Formula; Space group; System; Functional; Remark; Result; experiment
BaCeAg2O4; C2/m, no. 12; -; DFT (r2SCAN); -; volume per atom 19.9 Å^3/atom; -
RbK3BH4; P-4m2, no. 115; no spin; DFT (r2SCAN); -; heat of formation -0.28 eV/atom; -
delafossite CuScO2; R-3m, no. 166; -; DFT (r2SCAN); -; total (electronic + ionic) dielectric constant 12.6; -
Ac3Th; P4/mmm, no. 123; -; DFT (r2SCAN); -; net spin moment 0.00 μB/atom; -
TaRe2; P-3m1, no. 164; -; DFT (r2SCAN); -; heat of formation -0.11 eV/atom; -
LiMgSCl; P4/mmm, no. 123; -; DFT (r2SCAN); -; heat of formation -1.82 eV/atom; -
AgBrF4; C2/m, no. 12; -; r2SCAN+rVV10; -; compression modulus 37 GPa; -
Ca2Ga2O5; Ima2, no. 46; -; DFT (r2SCAN); without LO-TO splitting; highest Γ-point phonon frequency 755 1/cm; -
Y2Au2In; P4/mbm; -; DFT (r2SCAN); -; net spin moment 0.00 μB/atom; -
PbO; P4/nmm, no. 129; -; DD-r2SCANH with spin-orbit coupling; -; calculated band gap 2.71 eV; band gap 1.9 eV (tetragonal alpha-PbO, optical measurement)
TlBa2NbO6; Fm-3m, no. 225; -; G0W0 with the Wannier-Mott model (from r2SCAN); -; G0W0-BSE energy of the first direct exciton 4.01 eV; -
SrPtAl; P4/nmm, no. 129; -; DFT (r2SCAN); -; "logarithmic moment ω_log of the Eliashberg spectral function at the r2SCAN level 9.5 meV; r2SCAN London penetration depth λL in the clean limit 47 nm; r2SCAN superconducting coherence length in the clean limit 2001 nm; λ⟨ω²⟩ 114 meV²"; -